| Formula | Space group | Case | Method | Remark | Result | observed |
|---|---|---|---|---|---|---|
| ordered Zn$_{0.25}$Mg$_{0.75}$S$_{0.75}$Se$_{0.25}$ | No. 160 | - | r2SCAN | - | formation energy -1.42 eV/atom | - |
| TiVW | P3m1 | - | r2SCAN | - | resistivity times mean free path, ρλ (in the basal plane) 8.940 10⁻¹⁶ Ω m²; resistivity times mean free path, ρλ (along c) 6.354 10⁻¹⁶ Ω m² | - |
| PdRb$_2$AsP | No. 11 | +1.2% (001) biaxial strain | r2SCAN | without LO-TO splitting | highest zone-center phonon 405 cm-1 | - |
| HfSH$_2$ | No. 31 | - | PBEsol | without LO-TO splitting | highest zone-center phonon 1463 cm-1 | - |
| RbAg$_2$PS$_4$ | No. 121 | - | HSE06 | - | calculated smallest direct gap 2.923 eV; hole mass (harmonic mean over directions) 0.593 m_e | - |
| Mg2Cd2Te3S | Cm | - | r2SCAN | - | mean electronic relative permittivity 5.835; long-wavelength refractive index (mean over directions) 2.416 | - |
| GaZr$_3$ | No. 194 | - | HSE06 | without LO-TO splitting | highest zone-center phonon 233 cm-1 | - |
| Ni$_3$Sr$_2$P$_4$ | No. 115 | - | PET-OMat-S (machine-learned potential) | - | volume 16.8 Å³/atom | - |
| ordered Ga$_{0.5}$Al$_{0.5}$N | No. 123 | pressure: 3 GPa | PET-OMat-S (machine-learned potential) | - | volume 9.0 Å³/atom | - |
| Zr3MoSi2 | Fmm2 | - | r2SCAN | - | volume 17.8 Å³/atom | - |
| Zr$_2$HfSc$_3$P$_6$ | No. 12 | - | MACE-MPA-0 (machine-learned potential) | - | formation energy -1.45 eV/atom | - |
| Be2SSe | P-4m2 | - | r2SCAN | - | lowest optical phonon at the zone centre (negative if imaginary) 192.6 cm⁻¹; mean lattice thermal conductivity at 300 K 78.25 W/(m K); lattice thermal conductivity across the c axis at 300 K 85.44 W/(m K); lattice thermal conductivity along the c axis at 300 K 63.87 W/(m K); mean lattice thermal conductivity at 300 K with a single isotope of each element 99.50 W/(m K) | - |
| MoLaN$_3$ | No. 40 | - | r2SCAN | - | volume 16.3 Å³/atom | - |
| ordered Hf$_{0.75}$Ti$_{0.25}$C | No. 47 | - | r2SCAN-L | doubtful: it includes the strain energy of another functional's geometry | formation energy -1.06 eV/atom | - |
| NbNiP$_2$ | No. 194 | - | PBEsol | - | volume 13.7 Å³/atom | NbNiP2 (Pnma): volume 13.78 Å³/atom (diffraction) |
| Ge3Si2C | P3m1 | +2.4% biaxial strain in the (11-20) plane, other dimensions held | r2SCAN | - | calculated band gap 0.00 eV | - |
| AgYSSe | No. 35 | under uniaxial strain of +2.25% in the [010] direction, other dimensions fixed | r2SCAN | - | lowest optical phonon at the zone centre (negative if imaginary) 32.20 cm⁻¹; mean electronic relative permittivity 7.384; long-wavelength refractive index (mean over directions) 2.717 | - |
| AlGa$_2$P$_3$ | No. 119 | - | evGW0@r2SCAN | - | calculated band gap 2.37 eV | - |
| MoSiC2 | R3m | - | PBEsol | - | formation energy 0.28 eV/atom | - |
| lithium hafnium platinum oxide (Li4HfPtO6) | C2, No. 5 | - | PBEsol | - | electron effective mass 2.19 m_e | - |
| GaCo$_2$CrC | No. 123 | - | r2SCAN | - | volume 10.8 Å³/atom | - |
| Al3GaS2Te4 | P1 | - | PBEsol | - | mean electronic relative permittivity 7.609; long-wavelength refractive index (mean over directions) 2.759 | - |
| AlZn3 | R-3m | -1.5% biaxial strain in the (0001) plane | MS2 | - | density of states within about 0.2 eV of the Fermi level 0.294 states/eV per atom | - |
| AlPtRhMn | No. 216 | - | r2SCAN-L | - | density of states within about 0.2 eV of the Fermi level 0.385 states/eV per atom; mean Fermi velocity 5.500 10⁵ m/s; spin polarisation near the Fermi level 9.30 %; largest spin moment on one atom 3.856 μB | - |